Crystal  Symmetry  System  Functional  Remark  Result  experiment
Ni2 Si2 Ta1  I4/mmm  at p = 10 GPa  HSE06  -  average DOS within approximately ±0.2 eV of the Fermi level 0.259 states/eV per atom  -
ZrAl2Si  Cmcm  -  AM05  -  average DOS within approximately ±0.2 eV of the Fermi level 0.286 states/eV per atom  -
PdTe2  P-3m1  -1.5% uniaxial strain along [0001]  HSE06  -  average DOS within approximately ±0.2 eV of the Fermi level 0.389 states/eV per atom; average Fermi velocity 7.086 10⁵ m/s; strain energy per atom 0.925 meV per atom; uniaxial stress (tension positive) -0.888 GPa  -
P1 Se2 Y3  P-3m1  at the lattice parameters of Y3PS2  vdW-DF3-opt2  -  average DOS within approximately ±0.2 eV of the Fermi level 0.376 states/eV per atom  -
Nb1 Ta3  P42/mmc  at the lattice parameters of NbW3  vdW-DF3-opt2  -  average DOS within approximately ±0.2 eV of the Fermi level 1.172 states/eV per atom  -
TiNbCoAl5  P4/mmm  -  HSE06  -  average DOS within approximately ±0.2 eV of the Fermi level 0.384 states/eV per atom  -
Al2 Hf1 Ti1  P4/mmm  -  MS-PBEl  -  average DOS within approximately ±0.2 eV of the Fermi level 0.750 states/eV per atom; average Fermi velocity 4.399 10⁵ m/s  -
Ag1 Ni4 Sc1  F-43m  -  PBEsol  doubtful  average DOS within approximately ±0.2 eV of the Fermi level 1.067 states/eV per atom  -
In1 O1 Y3  Pm-3m  -  HSE12s  -  average DOS within approximately ±0.2 eV of the Fermi level 0.471 states/eV per atom  -
Pd1 Ta2  P4/nmm  -  r²SCAN  -  average DOS within approximately ±0.2 eV of the Fermi level 0.787 states/eV per atom; polarization-averaged intraband plasma energy 5.157 eV; in-plane Drude plasma frequency 5.665 eV; Drude plasma frequency for light polarized along c 3.949 eV; ρ × λ (directional average) 8.895 10⁻¹⁶ Ω m²; basal-plane resistivity scaling figure of merit (ρ0λ) 7.451 10⁻¹⁶ Ω m²  -
CoGeN2  P63/mmc  -  PBEsol  -  average DOS within approximately ±0.2 eV of the Fermi level 0.810 states/eV per atom; polycrystalline shear modulus in the Voigt-Reuss-Hill approximation 83.59 GPa; Young's modulus E in the Hill approximation 221.2 GPa; single-crystal elastic constant C11 263.7 GPa; single-crystal elastic constant C12 153.7 GPa; single-crystal elastic constant C13 150.3 GPa  -
SrNi2As2  I4/mmm  +3% biaxial strain in the (100) plane  HSE12s  -  average DOS within approximately ±0.2 eV of the Fermi level 0.382 states/eV per atom; strain energy per atom 13.95 meV per atom; mean biaxial stress (tension positive) 3.736 GPa  -
N3 Nb1 Zr2  Immm  -  LDA (VWN)  -  average DOS within approximately ±0.2 eV of the Fermi level 0.347 states/eV per atom  -
LaNbGe  P4/nmm  -  r²SCAN  -  average DOS within approximately ±0.2 eV of the Fermi level 0.727 states/eV per atom; polarization-averaged intraband plasma energy 2.759 eV; in-plane Drude plasma frequency 3.045 eV; Drude plasma frequency for light polarized along c 2.071 eV; ρ × λ (directional average) 21.69 10⁻¹⁶ Ω m²; basal-plane resistivity scaling figure of merit (ρ0λ) 18.30 10⁻¹⁶ Ω m²  -
Ag2 Si2 Y1  I4/mmm  -  r²SCAN  -  average DOS within approximately ±0.2 eV of the Fermi level 0.195 states/eV per atom; polarization-averaged intraband plasma energy 4.444 eV; in-plane Drude plasma frequency 4.532 eV; Drude plasma frequency for light polarized along c 4.262 eV; ρ × λ (directional average) 21.79 10⁻¹⁶ Ω m²; basal-plane resistivity scaling figure of merit (ρ0λ) 22.17 10⁻¹⁶ Ω m²  -
Ga1 V1 Zn2  P4/mmm  -  SCAN  -  average DOS within approximately ±0.2 eV of the Fermi level 0.289 states/eV per atom; average Fermi velocity 5.050 10⁵ m/s  -
Rh1 Te5  Cmmm  at p = 1.5 GPa  rVV10  -  average DOS within approximately ±0.2 eV of the Fermi level 0.525 states/eV per atom  -
Cr3 N1  P6322  -  r²SCAN  -  average DOS within approximately ±0.2 eV of the Fermi level 0.893 states/eV per atom  -
Li1 Ru2 W1  Fm-3m  at the lattice parameters of WRu2Zn  revTPSS  -  average DOS within approximately ±0.2 eV of the Fermi level 0.776 states/eV per atom; average Fermi velocity 3.944 10⁵ m/s  -
LaAg2Al2  I4/mmm  +2% uniaxial strain along [110]  r²SCAN+D3(BJ)+SOC  -  average DOS within approximately ±0.2 eV of the Fermi level 0.532 states/eV per atom; strain energy per atom 1.775 meV per atom; uniaxial stress (tension positive) 1.358 GPa  -
iron monoboride  Cmcm  under +4.5% shear between [100] and [001]  rVV10+SOC  -  average DOS within approximately ±0.2 eV of the Fermi level 0.752 states/eV per atom; largest local spin magnetic moment μ_spin 1.494 Bohr magnetons; largest single-atom μ_orb (magnitude) 0.026 Bohr magnetons  unstrained FeB (Pnma): ordered moment = 1.1 μB (for Fe, 4 K, magnetisation)
Ag2 Ca3 Zn1  Cmmm  -  r²SCAN  -  average DOS within approximately ±0.2 eV of the Fermi level 0.778 states/eV per atom; polarization-averaged intraband plasma energy 6.071 eV; ρ × λ (directional average) 9.954 10⁻¹⁶ Ω m²  -
Ag1 Al3 Ir1 Mo3  P3m1  -  BLYP  doubtful: the average over energy may be far from the value at the Fermi level itself, and can even change the other way  average DOS within approximately ±0.2 eV of the Fermi level 0.637 states/eV per atom  -
Ca1 Ge1 Rh1 Si2  I4mm  at the lattice parameters of SrRhGeSi2  HSEsol  -  average DOS within approximately ±0.2 eV of the Fermi level 0.298 states/eV per atom  -